With DFT (r2SCAN), we obtain for the point defect Vac_Ca^× (17-fold site) in Ca3Mg3In8 (space group C2/m, no. 12) (28-atom supercell) a density of states within about 0.4 eV of the Fermi level of 0.326 states/eV per atom. Calculations on As substituting for O (next to 4 La) in La2Sn2O7 (space group Fd-3m) (1 in 28) with DFT (PBEsol) yield a substitution energy of 11.0 eV. With BEEF-vdW, we obtain for PbFe2HfO6 (space group Amm2, no. 38) (remark: not the ground state) a largest spin moment on one atom of 3.900 μB. With hybrid DFT (HSE06), we obtain for a SrReO3(100) slab (space group C2/m, no. 12) (12.3 Å thick film) (remark: doubtful: it includes the strain energy of another functional's geometry) a surface energy of 0.5 J/m². Calculations on Ba substituting for La in LaSbP2 (space group Cm) (11.1% Ba) with PBEsol+D3 yield a theoretical gap between filled and empty levels of 0.000 eV. With DFT-LDA, we obtain for a Ru5Pt4(001) slab (space group I4/mmm, no. 139) (7.6 Å thick film) (remark: doubtful: it includes the strain energy of another functional's geometry) a surface energy of 3.3 J/m². Calculations on a Tl2ZnSiTe4(100) slab (space group I-42m, no. 121) (8.3 Å thick film) with DFT-LDA yield an ionization energy of 5.5 eV. With r²SCAN+D3(BJ), we obtain for the point defect S_Br (11-fold site) in hexagonal Hg2NBr (1 in every 8 substituted) a net spin moment of the cell of 1 μB and a largest spin moment on one atom of 0.786 μB. Calculations on a La5Ga2(001) slab (space group C2/c, no. 15) (4.3 Å thick film) with hybrid DFT (HSE06) yield a density of states within about 0.2 eV of the Fermi level of 0.834 states/eV per atom. With BEEF-vdW, we obtain for the (100) surface of Ni3In (space group I4/mmm) (5.7 Å film) (remark: doubtful: it includes the strain energy of another functional's geometry) a surface energy of 1.6 J/m². With rev-vdW-DF2, we obtain for Hf3S2SeTe3 (space group R3, no. 146) (remark: doubtful: it includes the strain energy of another functional's geometry) a formation energy of -1.2 eV per atom. With MS-PBEl, we obtain for the point defect Sb_P (site 6 of 7) in ordered In0.625Al0.375P0.875As0.125 (space group R3m, no. 160) (1 in every 28 substituted) (remark: doubtful: it includes the strain energy of another functional's geometry) a substitution energy of 0.9 eV. With DFT (PBEsol), we obtain for K2CaSn2S4 (space group C2/m, no. 12) a theoretical widest gap near the Fermi level of 1.083 eV and a theoretical gap between filled and empty levels of 1.083 eV. With PBEsol+SOC, we obtain for Zn substituting for Co in CoOsF6 (space group R-3) (1 in 4) (remark: doubtful: the moment doesn't fit the electron count, so bands are partly filled on this k-mesh) a net spin moment of the cell of 15.77 μB, a largest spin moment on one atom of 2.642 μB and a largest orbital moment on one atom, in size of 0.304 μB. With HSE12s, we obtain for the (110) surface of AlN (space group P42/mnm) (9.4 Å film) an electron affinity of 2.9 eV. When AlN (P63mc) is measured, the electron affinity is 1.9 eV. With DFT (r2SCAN), we obtain for the (110) surface of Y8C4Bi (space group C2/m) (10.4 Å film) a mean distance to the nearest neighbour of 2.412 Å, a distance between the film's outermost nuclei of 9.668 Å and a shortest distance between two atoms of 2.200 Å. Calculations on the point defect Sb_Bi (5-fold site) in SrPd2Bi2 (space group P-1, no. 2) (1 in every 12 substituted) with DFT (PBEsol) yield a lattice constant a of 4.735 Å, a lattice constant b of 4.870 Å, a lattice constant c of 10.72 Å, a mean distance from the doped site to its 5 nearest neighbours of 2.650 Å and a change in volume per atom of -0.731 %. With hybrid DFT (HSE06), we obtain for the point defect Si_Ga (3-fold site) in Ba5Ga5Sn (space group P-6m2, no. 187) (1 in every 20 substituted) a density of states within about 0.4 eV of the Fermi level of 0.265 states/eV per atom. Calculations on Co3PtPd (space group R3m, no. 160) with optPBE-vdW yield a density of states within about 0.2 eV of the Fermi level of 1.000 states/eV per atom, a spin polarisation near the Fermi level of -68.27 % and a largest spin moment on one atom of 1.848 μB. Calculations on Sc6Zn2Cd3Si (space group Amm2, no. 38) with MACE-MPA-0 (machine-learned potential) yield a transverse speed of sound in a polycrystal of 2.317 km/s and an elastic Debye temperature of 283.0 K. With hybrid DFT (HSE06), we obtain for the point defect Vac_Fr^× in FrCdCl3 (space group Pm-3m, no. 221) (40-atom supercell) a theoretical widest gap near the Fermi level of 2.918 eV, a theoretical gap between filled and empty levels of 0.000 eV and a largest spin moment on one atom of 0.041 μB. Calculations on a (010) film of Cu2SiS3 (about 11 Å thick (on the ordered crystal's own axes), with Se for the outermost S) with HSEsol yield a theoretical smallest direct gap of 1.129 eV. Calculations on the (11-20) surface of MgCd2Se2Te (space group P3m1) (8.7 Å film) with HSEsol yield an ionization energy of 6.2 eV. Calculations on the point defect Pb_Sn in Na3Sn2F6Cl (space group R-3c, no. 167) (1 in every 4 substituted) with TM (remark: doubtful: it includes the strain energy of another functional's geometry) yield a substitution energy of 0.2 eV. With hybrid DFT (HSE06), we obtain for NiPt (space group P2/m, no. 10) a density of states within about 0.4 eV of the Fermi level of 0.342 states/eV per atom, a spin polarisation near the Fermi level of -19.95 % and a largest spin moment on one atom of 1.291 μB. As measured, Ni0.5Pt0.5 (alloy, Fm-3m) has an ordered moment of 0.28 μB (for Ni, magnetic diffuse neutron scattering). Calculations on a perovskite YGaO3(001) slab (10.5 Å thick film) with DFT (PBEsol) yield an ionization energy of 6.2 eV. With DFT (r2SCAN), we obtain for a neutral Sn vacancy (next to 12 Cu and 4 Sn) in ScCu8Sn3 (space group P3m1) (36-atom cell, from the pure elements) a formation energy of -0.2 eV. Calculations on the point defect Vac_Rh^× in CrIr2Rh (space group P4/mmm, no. 123) (32-atom supercell) with r²SCAN+rVV10 yield a density of states within about 0.4 eV of the Fermi level of 0.866 states/eV per atom, a spin polarisation near the Fermi level of 25.84 % and a largest spin moment on one atom of 2.540 μB. Calculations on the point defect Vac_Sb^× in ordered Na2AgP0.5Sb0.5 (space group Amm2, no. 38) (32-atom supercell) with DFT (r2SCAN) yield a largest shift of a host atom of 0.245 Å. Calculations on Zr12Ag2ZnGa (space group Fm-3) with DFT (r2SCAN) yield a volume of 21 Å³ per atom. Calculations on Y5TiN6 (space group C2/m) with OFR2 yield a density of states within about 0.4 eV of the Fermi level of 0.171 states/eV per atom. With HISS, we obtain for Fe5Al4Si (space group P4/mmm) (remark: doubtful: the run may have ended in a false, metastable or unconverged electronic or spin state) a density of states within about 0.2 eV of the Fermi level of 0.197 states/eV per atom, a spin polarisation near the Fermi level of 16.25 % and a largest spin moment on one atom of 1.713 μB.